First-principles data

When Ca₃GeO in #74 is calculated with MACE-MPA-0 (machine-learned potential), the ΔHf is -1.63 eV/atom.

When IrMg₃Sc₄ in #123 is calculated with BEEF-vdW, the ΔHf is -0.29 eV/atom.

When Ni₄Ti in #87 is calculated with HSE06, the ΔHf is -0.17 eV/atom.

We ran LDA on BaF₂Sr in #166 and found that its ΔHf is -3.04 eV/atom.

When Te₂Ti in #139 is calculated with LDA (remark: doubtful: it includes the strain energy of another functional's geometry), the ΔHf is -0.15 eV/atom. When Te2Ti (P-3m1) is measured, the formation enthalpy is -50.9 kcal/mol.

When AlCuRu₂ in #47 is calculated with LDA, the ΔHf is -0.05 eV/atom.

When As₂Os₃ in #164 is calculated with LDA, the ΔHf is 0.47 eV/atom.

We ran PBEsol on AlRu in #123 and found that its ΔHf is -0.63 eV/atom. Experiment gives AlRu (Pm-3m) a formation enthalpy of -124.1 kJ/mol (powder, direct synthesis calorimetry).

When Ag₅AuCa₂Ga₄ in #71 is calculated with PBEsol, the ΔHf is -0.32 eV/atom.

When Br₄CsIn₂Tl in #10 is calculated with MS2 (remark: doubtful: it includes the strain energy of another functional's geometry), the ΔHf is -0.96 eV/atom.

We ran AM05 on Hf₆In₃Nb₂W in #65 (remark: doubtful: it includes the strain energy of another functional's geometry) and found that its ΔHf is -0.16 eV/atom.

We ran PBEsol on InO₄W in #65 and found that its ΔHf is -1.87 eV/atom.

When CaMgO₂ in #129 is calculated with r2SCAN, the ΔHf is -2.85 eV/atom.

When Mg2AuAs in Fm-3m is calculated with MACE-MPA-0 (machine-learned potential), the ΔHf is -0.40 eV/atom.

We ran AM05 on LiLaNCl in R3m and found that its ΔHf is -1.60 eV/atom.

We ran r2SCAN on B₆MgNb₂ in #191 and found that its ΔHf is -0.63 eV/atom.

When AgBeCuSnTe₄ in #82 is calculated with LAK (remark: doubtful: it includes the strain energy of another functional's geometry), the ΔHf is -0.20 eV/atom.

When Ba₂CuPd in #38 is calculated with MACE-MPA-0 (machine-learned potential), the ΔHf is -0.30 eV/atom.

When SSeSn₂Te₂ in #156 is calculated with r2SCAN-L (remark: doubtful: it includes the strain energy of another functional's geometry), the ΔHf is -0.23 eV/atom.

When CaZn5O6 in P31m is calculated with PBEsol, the ΔHf is -1.70 eV/atom.

When K₃NaS₄Ti in #215 is calculated with r2SCAN, the ΔHf is -1.28 eV/atom.

We ran HSE06 on CuLaMg₂P₃ in #194 and found that its ΔHf is -0.79 eV/atom.

When AsInS₃ in #12 is calculated with rVV10, the ΔHf is -0.37 eV/atom.

We ran LAK on BaS₂Se₂Tl₂ in #66 (remark: doubtful: it includes the strain energy of another functional's geometry) and found that its ΔHf is -0.85 eV/atom.